Computed values

formula & space group & case & experimental value & theory & remark & result \\
\hline
CdI2-type PtO$_2$ & - & two-dimensional structure, 1 monolayer & PtO2 (P-3m1): band gap = 1.8 eV (nanostructure, quoted from Jin et al.) & HSE06@PBE & - & calculated band gap 3.2 eV \\
GaAlPN & Pmm2 & neutral Ga antisite on the Al site (GaAl), periodic cell with 32 atoms & - & PBEsol & doubtful & density of states within about 0.4 eV of the Fermi level 0.056 states/eV per atom \\
MgCd$_2$S$_2$Se & P3m1 & P-on-S substitution (PS) (site 4 of 4), 6.25% P doping & - & PBE & doubtful: the moment doesn't fit the electron count, so bands are partly filled on this k-mesh & net spin moment of the cell 0.788 μB; largest spin moment on one atom 0.251 μB \\
willemite-II Si$_3$N$_4$ & - & neutral Si monovacancy (VSi), periodic cell with 28 atoms & undoped Si3N4 (amorphous): band gap = 5.0 eV (298 K) & rSCAN & - & calculated widest gap near the Fermi level 3.374 eV; calculated gap between filled and empty levels 0.451 eV \\
1T-HfSe$_2$ & - & two-dimensional structure, 5L & - & r2SCAN & - & electron affinity 5.1 eV \\
VMoN$_2$(10$\bar{1}$0) & P$\bar{3}$m1 & 9.6 Å slab & - & r2SCAN & - & mean distance to the nearest neighbour 2.033 Å; distance between the film's outermost nuclei 8.531 Å; shortest distance between two atoms 1.944 Å \\
MoPt2-type VNi$_2$(001) & - & 11.3 Å slab & - & r2SCAN & doubtful: it includes the strain energy of another functional's geometry & surface energy 3.0 J/m² \\
BaPbAlTaO6 & I-4m2 & N substituting for O, 1 in 18 & - & r2SCAN+rVV10 & - & net spin moment of the cell 1 μB; largest spin moment on one atom 0.606 μB \\
Co$_3$Ni$_3$Sn$_4$Te$_3$S & Cm & - & - & LDA & doubtful: it includes the strain energy of another functional's geometry & formation energy -0.2 eV per atom \\
hawleyite (CdS) & - & (110)-oriented surface, 14.6 Å slab & CdS (phase not stated): ionisation energy = 6.7 eV (single crystal, (110) face, 1x1 surface) & PBE0@PBE & - & ionization potential 7.0 eV \\
PbCd$_4$Se$_5$ & Imm2 & - & - & HSE06@PBE & - & calculated smallest direct gap 1.946 eV \\
kesterite Cu$_2$ZnSnSe$_4$ & - & Hg-on-Cu substitution (HgCu) (site 1 of 2), substitution level 1/8 & - & PBEsol+D3(BJ) & - & calculated gap between filled and empty levels 0.000 eV \\
LiSiNO & Pca21 & Mn substituting for Li, 1 in 8 & - & PBEsol & - & net spin moment of the cell 4 μB; largest spin moment on one atom 3.721 μB \\
CoAl(11$\bar{2}$0) & R$\bar{3}$m & 8.1 Å slab & - & PBE & - & work function 4.1 eV \\
VPtNi & C2/c & (001) surface, 8.5 Å film & - & AM05 & - & work function 5.0 eV \\
PdPt & P4/nmm & (100) surface, 8.2 Å film & - & LDA & - & surface energy 2.4 J/m² \\